First-principles data

- Hf1 O4 Si1 (space group Pmmm, No. 47), pressurized to 5 GPa: PBEsol calculated smallest direct gap 1.926 eV
- beta-CsCl: PBEsol calculated smallest direct gap 4.728 eV; vs experimental value: CsCl (Pm-3m): band gap = 8.3 eV
- Ge1 O8 Si1 Sn2 (space group I-4, No. 82): HSE06@PBE calculated smallest direct gap 3.401 eV
- cassiterite (SnO2): PBEsol calculated smallest direct gap 1.005 eV; vs experimental value: band gap = 3.62 eV (rutile, 298 K)